DFT results

With rVV10, we obtain for TaNbO2Br4I2 (Cm) (+1.6% uniaxial strain along [001], other dimensions held) (remark: without LO-TO splitting) a highest optical phonon frequency at Γ of 423 cm-1.
In experiments on unstrained BP (zinc blende, F-43m), the highest zone-centre phonon is 794 cm⁻¹ (300 K, Raman scattering). With DFT-LDA, we obtain for wurtzite BP (+2.25% biaxial strain in the (11-20) plane, other dimensions held) (remark: without LO-TO splitting) a highest optical phonon frequency at Γ of 792 cm-1.
With DFT (r2SCAN), we obtain for GaAl$_{2}$N$_{3}$ (P4/nmm, No. 129) (at 10 GPa) (remark: without LO-TO splitting) a highest optical phonon frequency at Γ of 861 cm-1.
Calculations on Li$_{3}$ClI$_{2}$ (Imm2, No. 44) (-1.5% biaxial strain in the (001) plane) with DFT (r2SCAN) (remark: without LO-TO splitting) yield a highest optical phonon frequency at Γ of 362 cm-1.
Calculations on Pt$_{2}$AuAl (P4/mmm, No. 123) (on the lattice of Pt2CuAl) with MACE-MPA-0 (machine-learned potential) (remark: without LO-TO splitting) yield a highest optical phonon frequency at Γ of 264 cm-1.
With MACE-MPA-0 (machine-learned potential), we obtain for TiW3CN3 (Amm2) (remark: without LO-TO splitting) a highest optical phonon frequency at Γ of 593 cm-1.
With DFT (r2SCAN), we obtain for Rb$_{4}$AuBr$_{3}$ (Cmmm, No. 65) (remark: without LO-TO splitting) a highest optical phonon frequency at Γ of 92 cm-1.
With DFT (r2SCAN), we obtain for NaK2Rb2F5 (C2/m) (remark: without LO-TO splitting) a highest optical phonon frequency at Γ of 281 cm-1.